With r²SCAN, we obtain for half-Heusler FeNbSb a V/N of 17 Å^3/atom.

Calculations on Ba4PI4Br in C2/m, monoclinic (+0.8% (100) biaxial strain) with r²SCAN yield a cell parameter a of 21.45 Å, a lattice constant b of 4.882 Å, a c of 9.348 Å, a mass per unit volume of 4.112 g/cc, a mean nearest-neighbor separation of 3.358 Å and a shortest bond length from I to its first coordination sphere of 3.414 Å.

With SevenNet-0 (machine-learned potential), we obtain for In3AuSb2Te2 in P-4m2, tetragonal an elastic stiffness coefficient c44 of 10.90 GPa, a Voigt-Reuss-Hill Poisson ratio ν_VRH of 0.382, a polycrystalline longitudinal elastic wave velocity vl of 2.865 km s⁻¹, a transverse sound velocity vt of the polycrystalline aggregate of 1.251 km s⁻¹ and a Debye temperature from elastic constants of 127.6 K.

Calculations on Ni4Hf in I4/m, tetragonal with r²SCAN (remark: without LO-TO splitting) yield a highest phonon wavenumber at q = 0 (without LO–TO splitting) of 251 cm-1.

With OFR2, we obtain for Re2VNb in Fm-3m, cubic a N(E) within ~0.2 eV of EF of 0.360 states/eV per atom and a Fermi velocity averaged over the Fermi surface of 4.056 10⁵ m/s.

With r2SCAN+D3(BJ), we obtain for Bi3SbS4Br4 in P1, triclinic a mass per unit volume of 5.936 g/cc, a mean nearest-neighbor separation of 2.711 Å, a cell parameter a of 6.362 Å, a lattice constant b of 7.317 Å, a c of 7.980 Å and an average nearest-neighbor distance around Sb (CN = 5) of 2.795 Å.

With SevenNet-l3i5 (machine-learned potential), we obtain for AlGe2Sb in I-42d, tetragonal a bulk modulus B of 60 GPa.

With EAM (force field), we obtain for Pt3NiCo5 in P31m, trigonal a bulk modulus B of 191 GPa.

Measurements on TiO2 (Pnma) at ambient pressure find a volume of 11.43 Å³/atom (diffraction). With r²SCAN, we obtain for ramsdellite TiO2 (under 5 GPa) a V/N of 11 Å^3/atom.

Calculations on Al3Co4Fe in P4/mmm, tetragonal with r²SCAN yield a transverse sound velocity vt of the polycrystalline aggregate of 4.328 km s⁻¹ and a Debye temperature from elastic constants of 634.2 K.

With HSE, we obtain for Al8NiZr2 in P4/mmm, tetragonal a wavenumber of the lowest-lying optical phonon at the Brillouin zone centre (negative if imaginary) of 116.3 cm-1.

With HSEsol, we obtain for Ir2AlGa in Fm-3m a N(E) within ~0.2 eV of EF of 0.172 states/eV per atom and a Fermi velocity averaged over the Fermi surface of 5.965 10⁵ m/s.

Calculations on Ba2LaTaO6 in R-3 (+1.2% biaxial strain in the (10-10) plane) with HSE yield a V/N of 16 Å^3/atom.

With optB88-vdW, we obtain for ZnPb3S4 in P4/mmm, tetragonal a conduction-band effective mass of 0.41 m0.

With rVV10, we obtain for As2S2Se in R-3m, rhombohedral a wavenumber of the lowest-lying optical phonon at the Brillouin zone centre (negative if imaginary) of -81.37 cm-1.

Calculations on MgCd4SeTe4 in R3m, rhombohedral with PET-OMat-S (machine-learned potential) (remark: without LO-TO splitting) yield a highest phonon wavenumber at q = 0 (without LO–TO splitting) of 257 cm-1.